DFT results

Crystal, Space group, Case, Method, Remark, Work function [eV], expt.
Cu8 Ge1(100) surface, I4/mmm, 7.6-Å-thick slab, vdW-DF3-opt1, -, 4.78, -
Ga1 Ni4 Ta1(100) surface, C2/m, 6.4-Å-thick slab, HISS, -, 4.75, -
Ag3 Au1 Pt2(0001) surface, P3̄m1, 21.2-Å-thick slab, r2SCAN, -, 4.84, -
Mo1 Nb1 W2(010) surface, Immm, 6.7-Å-thick slab, r2SCAN+SOC, -, 4.74, -
In3 Pd2 Sr2(001) surface, C2/m, 20.9-Å-thick slab, r2SCAN+D3(BJ)-ATM, -, 3.70, -
Hf2 Ru1 Si2(100) surface, P4/mbm, 9.4-Å-thick slab, HSE06, -, 4.17, -
Co1 Ni1 Si1(110) surface, Pnma, 4.4-Å-thick slab, HSE03, doubtful, 4.74, -
Ca1 Cu1 In1(101̄0) surface, P6̄2m, 19.1-Å-thick slab, HSE06, -, 2.84, -
Ag1 Cu1(001) surface, Cmmm, 6.9-Å-thick slab, LDA, -, 4.33, -
Hf1 In1 Pd2(110) surface, P4/mmm, 4.7-Å-thick slab, r2SCAN+SOC, -, 4.22, -
Ti1 V2(101̄0) surface, P6₃/mmc, 4.3-Å-thick slab, LDA, -, 4.12, -
La2PdCuGe2, P-6m2, "(11-20) surface, 6.4 Å film", LDA, -, 3.83, -
Cu8 Sb1, -, "(110)-oriented slab, ≈11 Å thick, Cu → Mn substitution at the outermost Cu sites", HISS, -, 4.24, -
Nb1 P4 Ta3(100) surface, Imm2, 4.9-Å-thick slab, r2SCAN, -, 4.38, -
Au2 Nb1 Ta1(010) surface, Cmm2, 6.3-Å-thick slab, r2SCAN, -, 4.43, -
Ge1 Pd1 Ti1(101̄0) surface, P6₃mc, 10.9-Å-thick slab, v2-sregTM, -, 4.76, -
ScCoCuIn, F-43m, "(110) surface, 4.4 Å film", r2SCAN, -, 3.52, -
Al1 Pt2 Si1 Zn4(112̄0) surface, P6̄m2, 8.4-Å-thick slab, r2SCAN, -, 4.68, -
RhNiCuZn, F-43m, "(110) surface, 6.1 Å film", PBEsol, -, 4.98, -
β-Nb2C, P-31m, "(11-20) surface, 8.1 Å film", r2SCAN, -, 3.27, -
Co1 Cu2 Ni3(112̄0) surface, P3m1, 4.9-Å-thick slab, HSE06, -, 4.21, -
Al1 Cr1 Mn2(110) surface, P4/mmm, 6.0-Å-thick slab, r2SCAN, doubtful, 4.84, -
Cl1 H1 Lu1, -, "neutral missing H atom in a sheet, 24-atom host supercell", vdW-DF2, doubtful, 4.05, -
Ga2 La1 Zr2(100) surface, I4/mmm, 4.3-Å-thick slab, AM05, -, 2.47, -
YZr4N4, I4/m, "(001) surface, 4.5 Å film", WC, -, 2.00, -
Pd2 Sc1 Sn1, -, "(101̄0)-oriented slab, ~12 Å thick, indexed on the ordered crystal's axes, outermost Pd replaced by Pt", r2SCAN, -, 4.03, -
Pt4 Rh1 Ta5(101) surface, P4/mmm, 11.1-Å-thick slab, PBEsol, -, 4.65, -
CoCu2Al3, P3m1, "(11-20) surface, 4.1 Å film", HSE06, -, 4.27, -
Cu1 Ge1 P3 Si1, -, "(010)-oriented slab, ~8 Å thick, indexed on the ordered crystal's axes, outermost P replaced by Sb", LDA, -, 4.92, -
1T-titanium(IV) telluride, P3̄m1, "isolated sheet, number of layers: 1", LDA, doubtful, 5.06, "TiTe2 (1T-CdI2 type, P-3m1): work function 5.5 eV ((001) face, very-low-energy electron diffraction)"
La3In2Ge, -, "(10-10) film, about 9 Å thick (on the ordered crystal's own axes)", AM05, -, 2.62, -
Ba1 Ga1 Zn3(100) surface, I4mm, 6.7-Å-thick slab, r2SCAN, -, 3.20, -